Computed values

With GGA-PBEsol, we obtain for monoclinic MgCu₂SiSeTe₃ (space group Cm) (+2.25% biaxial strain parallel to (001)) a lowest q = 0 optical phonon frequency ν_opt (minus sign if imaginary) of 44.79 cm⁻¹.
With r²SCAN, we obtain for cubic TiCo₄Pt (space group F4̄3m) (remark: doubtful) a lowest q = 0 optical phonon frequency ν_opt (minus sign if imaginary) of 59.35 cm⁻¹.
Calculations on cubic ScIrFeGa (space group F4̄3m) with BEEF-vdW yield a volume of 14.7 Å^3/atom.
Calculations on trigonal BaCu₂S₂ (space group P3̄m1) with r²SCAN yield a volume of 20.1 Å^3/atom. Measurements on BaCu2S2 (Pnma) find a volume of 19.51 Å³/atom (diffraction).
Calculations on RbZnGaBr6 (space group P312) with r²SCAN yield a calculated Eg (direct) of 3.049 eV.
With r2SCAN+SOC, we obtain for cubic Zr₆PtIn (space group Pm3̄) an average DOS within approximately ±0.2 eV of the Fermi level of 1.074 states/eV per atom.
Calculations on tetragonal Hf₂Sn₂O (space group P4/mmm) with r²SCAN (remark: doubtful; without LO-TO splitting) yield a highest Γ-point phonon frequency of 482 cm⁻¹.
With GGA-PBEsol, we obtain for cubic RuPdGa₂ (space group Fm3̄m) a ΔHf of -0.47 eV per atom.